{"formula": "trigonal ordered Cd0.5Hg0.5Te", "sg": "P3m1", "xc": "PBE", "lattice constant a [Å]": 4.691, "lattice constant c [Å]": 30.75, "density [g/cm³]": 6.438, "mean distance to the nearest neighbour [Å]": 2.874, "shortest distance from Hg to its first shell of neighbours [Å]": 2.877, "longest distance from Hg to its first shell of neighbours [Å]": 2.888}
{"formula": "rhombohedral Na2AlBZrO6", "sg": "R3m", "xc": "MACE-MPA-0 (machine-learned potential)", "remark": "without LO-TO splitting", "highest zone-center phonon [cm-1]": 1099}
{"formula": "TaP", "sg": "P63/mmc", "case": "at 2.5 GPa", "xc": "PBE", "change in volume [%]": -1.237}
{"formula": "InGaPSb", "sg": "R3m", "case": "-1.5% uniaxial strain along [11-20]", "xc": "PBE", "computed band gap [eV]": 0.00}
{"formula": "rhombohedral ZnAuAlO4", "sg": "R3m", "case": "at 8 GPa", "xc": "PBEsol", "change in volume [%]": -3.960}
{"formula": "rhombohedral ordered OsGe0.25Si0.75", "sg": "R3", "xc": "PBE", "hole mass (harmonic mean over directions) [m_e]": 1.156}
{"formula": "orthorhombic PrFe4Si2", "sg": "Pnma", "xc": "PBE", "volume [Å³/atom]": 15.1}
{"formula": "trigonal AgSbSeTe", "sg": "P3m1", "xc": "SevenNet-l3i5 (machine-learned potential)", "remark": "without LO-TO splitting", "highest zone-center phonon [cm-1]": 139}
{"formula": "beta-Si3N4", "sg": "P63/m", "case": "started as P63", "xc": "non-SCC DFTB (tight binding)", "elastic constant C44 [GPa]": 87.17, "energy relative to the P63/m structure [meV/atom]": 0.00, "lab value": "C44 124 GPa (β)"}
{"formula": "hexagonal SiIn", "sg": "P63mc", "xc": "PBE", "density of states within about 0.2 eV of the Fermi level [states/eV per atom]": 0.447, "mean Fermi velocity [10⁵ m/s]": 8.147}
{"formula": "SnSe2", "case": "sheet, +2.4% uniaxial strain in its plane, at right angles to a shortest lattice vector, other dimensions held", "xc": "PBE", "lowest optical phonon at the zone centre (negative if imaginary) [cm⁻¹]": 102.5}
{"formula": "monoclinic Co3PdTe4", "sg": "P2/m", "xc": "PBE", "remark": "doubtful", "lattice constant a [Å]": 5.417, "lattice constant b [Å]": 3.970, "lattice constant c [Å]": 6.977, "density [g/cm³]": 8.785, "mean distance to the nearest neighbour [Å]": 2.616, "β of the conventional cell [°]": 91.39}
{"formula": "trigonal SnTaS4", "sg": "P3m1", "xc": "r2SCAN+D3(BJ)", "computed band gap [eV]": 0.00}
{"formula": "monoclinic Be5ZnO6", "sg": "Cm", "case": "+2% biaxial strain in the (001) plane", "xc": "PBE", "lattice constant a [Å]": 15.09, "lattice constant b [Å]": 2.836, "lattice constant c [Å]": 4.518, "density [g/cm³]": 3.546, "mean distance to the nearest neighbour [Å]": 1.680, "shortest distance from Be to its first shell of neighbours [Å]": 1.598}
{"formula": "monoclinic GePb5C5Sn", "sg": "Cm", "xc": "PBEsol", "volume [Å³/atom]": 19.8}
{"formula": "orthorhombic CsCNS", "sg": "Pnma", "case": "+3.6% shear strain between [010] and [001]", "xc": "HSE06@PBE", "computed smallest direct gap [eV]": 5.350}
{"formula": "monoclinic ordered Sc0.25Al0.25In0.5N", "sg": "P2/m", "case": "-1% biaxial strain in the (001) plane", "xc": "PET-OMAD-S (machine-learned potential)", "energy relative to the unstrained cell [meV/atom]": 3.054, "mean in-plane stress, positive in tension [GPa]": -4.405}
{"formula": "trigonal ordered Cd0.5Zn0.5S0.75Se0.25", "sg": "P3m1", "xc": "PBEsol", "lattice constant a [Å]": 3.993, "lattice constant c [Å]": 13.18, "density [g/cm³]": 4.843, "mean distance to the nearest neighbour [Å]": 2.401}
{"formula": "Rb2CoSe2", "sg": "Ibam", "xc": "HSE03", "remark": "not the ground state", "largest spin moment on one atom [μB]": 2.478}
{"formula": "zabuyelite (dilithium carbonate)", "sg": "C2/c", "case": "-2.25% biaxial strain in the (100) plane", "xc": "PBEsol", "computed smallest direct gap [eV]": 5.195, "lab value": "unstrained Li2CO3 (C2/c): optical gap 7.5 eV (roughly, between 7.1 and 7.6 eV by the onset's assumed shape, at 295 K, by reflection electron energy loss spectroscopy)"}
{"formula": "monoclinic ordered Hf0.5Zr0.5N", "sg": "C2/m", "case": "+3% uniaxial strain along [100]", "xc": "PBE", "lattice constant a [Å]": 11.03, "lattice constant b [Å]": 3.195, "lattice constant c [Å]": 11.13, "density [g/cm³]": 10.25, "mean distance to the nearest neighbour [Å]": 2.268, "shortest distance from N to its first shell of neighbours [Å]": 2.256}
{"formula": "trigonal CdGe2Cl6", "sg": "P-3m1", "xc": "rVV10", "lowest optical phonon at the zone centre (negative if imaginary) [cm⁻¹]": 21.28}
{"formula": "trigonal ZnAl2SiO6", "sg": "P-3m1", "case": "at 1.5 GPa", "xc": "PBE+D3(BJ)", "change in volume [%]": -2.153}
{"formula": "cubic AuAlCr4S8", "sg": "F-43m", "case": "no spin", "xc": "HSE06", "computed smallest direct gap [eV]": 2.038}